Computed values

At the PBE level, RuNi₃Ge₃Si (Pm) (+1.2% isotropic strain within the (001) plane) shows an atomic volume of 13.9 Å³ per atom.
At the PBE level, LaBiTi₂O₆ (P3m1) (under 2.5 GPa pressure) shows an atomic volume of 13.7 Å³ per atom.
According to LDA, SnGeO2 (Cmc21) (at 1 GPa) has an atomic volume of 14.9 Å³ per atom.
At the MACE-MPA-0 (machine-learned potential) level, Li₂HCl (R3̄m) (uniaxial [11̄00] strain of +1%) shows an atomic volume of 13.4 Å³ per atom.
According to PET-OMat-S+D3(BJ) (machine-learned potential), In₃GaSe₃S (P3m1) (under 4 GPa pressure) has an atomic volume of 24.7 Å³ per atom.
According to WC, nickel orthosilicate spinel (non-spin-polarized) has an atomic volume of 9.2 Å³ per atom. As measured, Ni2SiO4 (Fd-3m) has a volume of 9.30 Å³/atom (296 K, diffraction).
At the PBE level, ordered Mg₀.₃₇₅Zn₀.₆₂₅O (Imm2) (+1.5% isotropic strain within the (010) plane) shows an atomic volume of 13.1 Å³ per atom.
According to PBEsol, Ba₂NbTiO₆ (P4/mmm) (-1% isotropic strain within the (110) plane) has an atomic volume of 13.0 Å³ per atom.
At the PBE level, Zr2FeAl (Pbcm) shows an atomic volume of 18.1 Å³ per atom.
At the PBE level, Te2MoO9 (Cmmm) (at 5 GPa) shows an atomic volume of 14.5 Å³ per atom.
At the SevenNet-l3i5 (machine-learned potential) level, HfW₂MoN₄ (P6̄m2) (uniaxial [0001] strain of +1.5%) shows an atomic volume of 10.7 Å³ per atom.
According to PBE, calcite-type zinc carbonate (+1.5% isotropic strain within the (101̄0) plane) has an atomic volume of 9.9 Å³ per atom. In experiments on unstrained ZnCO3 (R-3c), the volume is 9.39 Å³/atom (diffraction).
At the PET-OMat-S (machine-learned potential) level, Mn₂PdPtNi₄ (Pmm2) shows an atomic volume of 12.6 Å³ per atom.
According to PET-OMAD-S (machine-learned potential), TiS (P-6m2) (-1% uniaxial strain along [0001]) has an atomic volume of 14.2 Å³ per atom. When unstrained TiS (R-3m) is measured, the volume is 14.86 Å³/atom (diffraction).
According to PBEsol, In₅BN₆ (P3m1) has an atomic volume of 14.0 Å³ per atom.
At the MACE-MPA-0 (machine-learned potential) level, OsZr (Pm3̄m) shows an atomic volume of 17.8 Å³ per atom. In experiments on it, the volume is 17.37 Å³/atom (diffraction).
At the PET-MAD-S 1.6 (machine-learned potential) level, Zr₂AlN (P6₃/mmc) (+2.4% isotropic strain within the (0001) plane) shows an atomic volume of 17.0 Å³ per atom.
At the PET-MAD-S 1.6 (machine-learned potential) level, K₅F₃Cl₂ (R3̄m) (under 3 GPa pressure) shows an atomic volume of 21.1 Å³ per atom.
According to PBEsol, LaCuS₂ (P2₁/c) (under 8 GPa pressure) has an atomic volume of 18.1 Å³ per atom. When LaCuS2 (P21/c) at ambient pressure is measured, the volume is 20.86 Å³/atom (diffraction).
According to r²SCAN+D4, CdHgBr2I2 (Pmm2) has an atomic volume of 37.3 Å³ per atom.
At the PBE+D3(BJ) level, SbB₃N₄ (Pmm2) shows an atomic volume of 13.1 Å³ per atom.
According to PBEsol, Fe₂Co (R32) (-1.5% isotropic strain within the (0001) plane) has an atomic volume of 9.6 Å³ per atom.
At the PET-MAD-S 1.6 (machine-learned potential) level, ScRe₂ (P6₃/mmc) shows an atomic volume of 17.0 Å³ per atom. Measurements on it find a volume of 17.23 Å³/atom (diffraction).
According to PET-OMat-S (machine-learned potential), ordered InSb₀.₅As₀.₅ (P4̄m2) has an atomic volume of 33.0 Å³ per atom.
At the SevenNet-l3i5 (machine-learned potential) level, PdCrO₂ (C2/m) shows an atomic volume of 11.8 Å³ per atom.
At the LDA level, CaMnSO₂ (P4/mmm) (under 2 GPa pressure) shows an atomic volume of 12.5 Å³ per atom.
According to PBE+U, Gd3EuB24 (P4/mmm) has an atomic volume of 10.0 Å³ per atom.
At the PBE level, Ba₂SnTiO₆ (P4/mmm) (+3% isotropic strain within the (001) plane) shows an atomic volume of 14.5 Å³ per atom.
At the PBE level, ordered Sn₁.₅Ge₁.₅N₄ (R3) shows an atomic volume of 13.5 Å³ per atom.
According to MACE-MPA-0 (machine-learned potential), Ta₅Nb₂Ru₇ (P4/mmm) (+4.5% isotropic strain within the (001) plane) has an atomic volume of 16.3 Å³ per atom.
At the r2SCAN level, Pb₃ZrSn₂O₉ (Pmm2) (+1% isotropic strain within the (001) plane) shows an atomic volume of 14.2 Å³ per atom.
At the PBE level, WMo₂Si₆ (C222) (uniaxial [001] strain of -0.8%) shows an atomic volume of 13.5 Å³ per atom.